Calculated properties

CrTi3N4 [C2/m], (010) face, 7.4 Å thick film | r2SCAN meta-GGA | near-Fermi-level density of states (DOS, window half-width ≈ 0.2 eV): 0.331 states/eV per atom | near-EF spin polarization: -12.72 % | highest spin moment of any atom: 2.129 Bohr magnetons
ordered NbAs0.5P0.5 [Pc], (010) face, 14.5 Å thick film | DFT (PBE) | γ_surf: 1.87 J/m²
Bi3SbTe6, point defect Sb_Bi^0 (site 3 of 3) in a sheet, 20 atoms/cell | DFT (PBE) | IP: 5.25 eV
ordered GaAs0.75P0.25 [P-43m], point defect As_P^0, vs. pure elements, 32 atoms/cell | PBEsol+D3 (remark: doubtful: it includes the strain energy of another functional's geometry) | energy of formation: 0.03 eV
WSSe [P-3m1], nanosheet, 1L | DFT-LDA | calculated lowest direct bandgap: 1.886 eV; vs experiment: WSSe (alloy, P63/mmc): optical gap = 1.77 eV (1 layer, micro-photoluminescence peak)
rock-salt BaTe [Fm-3m], (110) surface, 19.7 Å film | AM05 (remark: doubtful: it includes the strain energy of another functional's geometry) | γ_surf: 0.49 J/m²
ordered Ga0.5Al0.5N [R3m], point defect Zn_Ga, on 1 of 7 sublattice sites | MACE-MPA-0 (machine-learned potential) | substitution energy E_sub: 1.55 eV
Sn2Cd2Ni3 [C2/m], (001) face, 9.8 Å thick film | DFT (PBEsol) | near-Fermi-level density of states (DOS, window half-width ≈ 0.2 eV): 0.711 states/eV per atom